Simulation summary

crystal & space group & functional & result & measured \\
\hline
LiFeSiO4 & Pc & r²SCAN+U & maximum atomic magnetic moment μ_max 3.82 μB; magnetic polarization J 0.00 T; energy of the lowest non-ferromagnetic order relative to the ferromagnetic state -5 meV per magnetic atom & - \\
RbAuSe2 & P2/m & r²SCAN+rVV10 & E_form -0.67 eV per atom & - \\
PbFCl-type LaOCl & - & r2SCAN & net spin moment 0.00 μ_B/atom & - \\
Ca5Mn2O7 & Immm & r²SCAN+U & net spin moment 0.00 μ_B/atom & - \\
B2 TiRu & Pm-3m & r2SCAN & E_form -0.83 eV per atom & formation enthalpy = -0.798 eV per atom (by calorimetry) \\
PbCu2Sc2O5 & P2_1/m & r²SCAN+rVV10 & atomic volume 14.3 Å³/atom & - \\
Ni2TeO6 & P4_2/mnm & r2SCAN & atomic volume 10.0 Å³/atom & - \\
LiFeF4 & C2 & r²SCAN+U & theoretical electronic band gap 3.81 eV & - \\
PaAuSi & P-6m2 & r2SCAN & net spin moment 0.00 μ_B/atom & - \\
Na5VO4(SO4) & P2_1 & r2SCAN & atomic volume 14.7 Å³/atom & - \\
MnSbO2F & Cc & r²SCAN+U & maximum atomic magnetic moment μ_max 4.14 μB; magnetic polarization J 0.00 T; energy of the lowest non-ferromagnetic order relative to the ferromagnetic state -15 meV per magnetic atom & - \\
Cs2SiSe4 & C2/m & r²SCAN+rVV10 & E_form -1.05 eV per atom & - \\
SrMgMnBi2 & P-3m1 & r2SCAN & net spin moment 0.00 μ_B/atom & - \\
Sr2CaF6 & P-3m1 & DD-r²SCANH with spin-orbit coupling & DD-r²SCANH Eg(min. direct) − Eg(fundamental) 0.15 eV & - \\
Cd(OH)2·H2O & Cm & r²SCAN+D4 & E_compound − E_competing phases 31 meV atom⁻¹ & - \\
Ti2MoAl & I4/mmm & r2SCAN & theoretical electronic band gap 0.00 eV & - \\
ScAg3 & Pm-3m & r2SCAN & net spin moment 0.00 μ_B/atom & - \\
KNiRhF6 & F-43m & r²SCAN+U & E_form -2.25 eV per atom & - \\
CuZrTe2Cl6 & P-1 & r²SCAN+rVV10 & crystallographic density Dx 3.57 g/cc; E_compound − E_competing phases 38 meV atom⁻¹; crystal binding energy relative to isolated atoms 3.59 eV per atom & - \\
Ba2Ag5BiTe6 & C2/m & r²SCAN+rVV10 & net spin moment 0.00 μ_B/atom & - \\
K3Sc3Zr2O10 & C2/m & r²SCAN+rVV10 & atomic volume 15.3 Å³/atom & - \\
Li2TiSe3 & C2/m & r2SCAN & atomic volume 19.1 Å³/atom & - \\
TlMnO(OH)3 & C2 & r²SCAN+rVV10 & atomic volume 10.2 Å³/atom & - \\
Na3SrBiO5 & P-1 & r2SCAN & E_form -1.81 eV per atom & - \\